Simulation summary

According to MS2, TiNbC2 in Imma has an average DOS within approximately ±0.4 eV of the Fermi level of 0.310 states/eV per atom.

At the DFT-PBEsol level, trigonal InBSb₂ in P3m1, #156 shows a formation enthalpy of 0.45 eV/atom.

According to GW (G0W0 from PBE), tungstenite (WS₂) in P6₃/mmc, #194 has a calculated VBM–CBM gap of 1.48 eV. In experiments on WS2 (P63/mmc), the band gap is 1.35 eV (2H).

At the PET-MAD-S 1.6 (machine-learned potential) level, tetragonal Ti₂MoN₃ (titanium molybdenum nitride) in I4/mmm, #139 (at a pressure of 4 GPa) shows an average volume per atom of 9.5 Å^3/atom.

At the hybrid DFT (HSE06) level, trigonal CrMoCN in P3m1, #156 (biaxial ε_∥ = -2%, (0001) plane) shows a largest atomic spin magnetic moment of 1.457 μB.

At the DFT-PBE level, trigonal GaVCSi in P3m1, #156 shows a density ρ of 4.336 g/cc, a nearest-neighbor distance averaged over all atoms of 2.031 Å, a cell length a of 3.222 Å, a cell parameter along the c axis of 6.849 Å and an average nearest-neighbor distance at the 4-coordinate Si site of 2.557 Å.

At the DFT-PBE level, CdAl2HfO6 in P-3m1 (+1.5% biaxial strain in the (0001) plane) shows a (0001) out-of-plane strain of -1.400 %.

At the DFT (LDA) level, a 2D sheet of SnGeTe₂ (+4% in-plane biaxial strain) (remark: doubtful) shows an E_vac − E_CBM of 3.66 eV.

At the DFT-PBEsol level, tetragonal Bi₂CrNiO₆ (bismuth chromium nickel oxide) in P4mm, #99 shows a magnetic moment per atom of 0.39 μ_B/atom.

At the DFT-PBEsol level, orthorhombic Ge₃Si₅ in Cmm2, #35 shows an average volume per atom of 21.1 Å^3/atom.

According to PET-OMAD-S (machine-learned potential), rhombohedral Ti₂CN in R-3m, #166 ((0001) in-plane biaxial strain of +3%, no out-of-plane cell relaxation) has an energy relative to the unstrained structure of 30.56 meV/atom and an average of the two in-plane principal stresses (tension taken as positive) of 16.07 GPa.

At the SevenNet-0 (machine-learned potential) level, tetragonal CaSrGe₂O₆ in P4/mmm, #123 shows an average volume per atom of 11.2 Å^3/atom.

At the SevenNet-0 (machine-learned potential) level, monoclinic Zn₂InAl₃O₈ (zinc indium aluminum oxide) in Cm, #8 shows a bulk elastic modulus of 168 GPa.

According to PET-MAD-S 1.6+D3(BJ) (machine-learned potential), hexagonal TiSiC₂ in P6₃mc, #186 has an average volume per atom of 11.6 Å^3/atom.

According to MACE-MPA-0 (machine-learned potential), CuCd4P3 in P-6m2 (at 1 GPa) has an average volume per atom of 21.3 Å^3/atom.

According to DFT-PBE, triclinic Te₄Se₅ in P1, #1 (P1 site ordering, fraction of unlike pairs = 44%) (remark: doubtful: it includes the strain energy of another functional's geometry) has a relative energy taking the P1 atomic ordering with 89% unlike-species pairs as zero of 23.07 meV/atom.